Calculated properties

PBE gives La2YLuO6 in Pm, No. 6 a formation energy per atom of -3.46 eV atom⁻¹.
PBEsol gives TaWO4 in Cmmm, No. 65 a formation energy per atom of -2.29 eV atom⁻¹.
PBEsol gives ordered W0.5Mo0.5N in P-3m1, No. 164 a formation energy per atom of -0.50 eV atom⁻¹.
PBEsol predicts that ordered PdGe0.25Si0.75 in Pm, No. 6 (remark: doubtful: it includes the strain energy of another functional's geometry) has a formation energy per atom of -0.57 eV atom⁻¹.
LDA gives BaIn4Si3 in P4/mmm, No. 123 (remark: doubtful: it includes the strain energy of another functional's geometry) a formation energy per atom of -0.03 eV atom⁻¹.
LDA gives ordered Al0.6Ga0.4P0.6As0.4 in R3m, No. 160 a formation energy per atom of -0.49 eV atom⁻¹.
rev-vdW-DF2 predicts that ordered Hg0.25Cd0.75S0.5Te0.5 in P3m1, No. 156 has a formation energy per atom of -0.45 eV atom⁻¹.
r2SCAN gives LaCoPtSi2 in I-4m2, No. 119 (remark: doubtful: it includes the strain energy of another functional's geometry) a formation energy per atom of -0.92 eV atom⁻¹.
r2SCAN+rVV10 predicts that ordered WSe0.5Te1.5 in P3m1, No. 156 has a formation energy per atom of -0.19 eV atom⁻¹.
LDA predicts that Fe5Cu3 in I4/mmm, No. 139 (remark: doubtful: it includes the strain energy of another functional's geometry) has a formation energy per atom of 0.19 eV atom⁻¹.
PBEsol gives CdNiSeTe in R3m a formation energy per atom of -0.10 eV atom⁻¹.
PBE predicts that rutile TiO2 in P42/mnm has a formation energy per atom of -3.04 eV atom⁻¹. When it is measured, the formation enthalpy is -945 kJ/mol (rutile, 298.15 K).
PBE gives SrHfO3 in Cmcm, No. 63 (remark: doubtful: it includes the strain energy of another functional's geometry) a formation energy per atom of -3.47 eV atom⁻¹. Experimentally, SrHfO3 (Pnma) has a formation enthalpy of -1784 kJ/mol, or -3.697 eV/atom (298 K, Kubaschewski's thermochemical tables).
rev-vdW-DF2 predicts that TaMoSe3Te in P3m1, No. 156 has a formation energy per atom of -0.58 eV atom⁻¹.
PBEsol predicts that MgZn2SSe2 in P3m1 has a formation energy per atom of -0.91 eV atom⁻¹.
optB86b-vdW predicts that a two-dimensional crystal of WSe2 has a formation energy per atom of -0.38 eV atom⁻¹.
r2SCAN predicts that Cr2In in I4/mmm has a formation energy per atom of 0.44 eV atom⁻¹.
r2SCAN gives IrPb in R-3m a formation energy per atom of 0.58 eV atom⁻¹.
PBE predicts that YBiIn2O6 in P-3m1, No. 164 (remark: doubtful: it includes the strain energy of another functional's geometry) has a formation energy per atom of -1.90 eV atom⁻¹.
PET-OMat-S (machine-learned potential) gives HfTiS4 in I-4m2 a formation energy per atom of -1.29 eV atom⁻¹.
PBE gives CrVO4 in Cmmm, No. 65 (remark: doubtful: it includes the strain energy of another functional's geometry) a formation energy per atom of -2.14 eV atom⁻¹.
PBEsol predicts that a two-dimensional crystal of ordered WS1.5Se0.5 has a formation energy per atom of -0.84 eV atom⁻¹.
LDA gives LuScAl2O6 in Imm2, No. 44 (remark: doubtful: it includes the strain energy of another functional's geometry) a formation energy per atom of -3.60 eV atom⁻¹.
BLYP predicts that ScRh6C2Se2 in Pm, No. 6 has a formation energy per atom of -0.17 eV atom⁻¹.